Formula	Space group	System	Functional	Remark	Result	experimental value
In3AsTe3	Cm	-	HSE06	-	calculated band gap 0.45 eV	-
Al2S3 (0001)	R-3c	-	r²SCAN	-	E_vac − E_VBM 7.31 eV	-
TiGaSi (010)	Cmcm	-	RPBE	on the Ti side of (010), next to Si and Ti	DFT-RPBE N2 dissociation barrier relative to the adsorbed molecule 1.54 eV; DFT-RPBE N2 dissociation barrier starting from the gas-phase molecule 1.03 eV; RPBE dissociative adsorption energy of N2 (adjacent fragments) -0.72 eV; transition-state energy ETS for dissociative adsorption of N2 with the RPBE functional 1.035 eV	-
Sb2AsSe2	C2/m	-	r2SCAN+rVV10	-	E_form -0.20 eV/atom	-
Ba2SiSe4	P21/m	-	r²SCAN	-	V/N 30.9 Å³/atom	-
BaZn (221)	Pm-3m	-	r²SCAN	perhaps lowered by a distortion	surface energy 0.48 J m-2	-
Mg2TiO2(BO3)	Pbam	-	r2SCAN+U	-	calculated band gap 1.89 eV	-
Sb3AsTe6 (10-2)	P21/m	-	r2SCAN+D4	-	surface energy 0.15 J m-2	-
Zn2InGaO5	P63/mmc	-	HSE06	-	calculated min. direct gap 3.06 eV	band gap 3.23 eV (powder, optical gap)
Co3Pt5 (111)	Cmmm	-	r²SCAN	-	surface energy 2.01 J m-2	-
Co2AlSi2	P-3m1	interstitial As	r²SCAN	-	As-induced change in net cell magnetic moment (one atom added) 0.00 Bohr magnetons	-
In3CrF6	R-3	-	r2SCAN+U	-	V/N 16.5 Å³/atom	-
AuSb	P63/mmc	(10-11) surface	r2SCAN+rVV10	-	work function 4.71 eV	-
Mo3B2 (301)	P4/mbm	-	r²SCAN	-	surface energy 3.11 J m-2	-
laitakarite (Bi4Se3)	R-3m	-	r2SCAN+D4	-	crystallographic density Dx 8.22 g/cm3; energy relative to the most stable decomposition products 6 meV per atom; electronic DOS g(EF) 0.05 per eV per atom	-
Co2Si3	P-3m1	-	r²SCAN	-	E_form -0.37 eV/atom	-
AuGa	Pnma	-	PBEsol	-	V/N 17.4 Å³/atom	volume 17.14 Å³/atom (diffraction)
V2SiO5	Fddd	-	r2SCAN+U	-	V/N 11.2 Å³/atom	-
B2 ZrCo	Pm-3m	(110) surface	PET-MAD, on structures that it relaxed and DFT didn't	on (110), O nearest to Zr, H to Co	dissociation barrier of adsorbed H2O (MLIP, on MLIP-relaxed structures) 0.23 eV; transition-state energy for H2O dissociation (MLIP energies and geometries) -0.84 eV	-
β-YAl3 (20-25)	R-3m	-	PBEsol	-	work function 4.07 eV	-
AgAu	R-3m	-	r2SCAN+rVV10	-	bulk modulus B0 140 GPa	-
Ag3ScCl6	R-3	-	r2SCAN+rVV10	-	E_form -1.39 eV/atom	-
Rb2GeSe3	C2/m	-	r²SCAN	-	magnetic moment per atom 0.00 μB/atom	-
MgTi3N4	Cmmm	-	r²SCAN	-	crystallographic density Dx 4.87 g/cm3; energy relative to the most stable decomposition products 0 meV per atom; cohesive energy of the solid 6.13 eV/atom; electronic DOS g(EF) 0.31 per eV per atom	-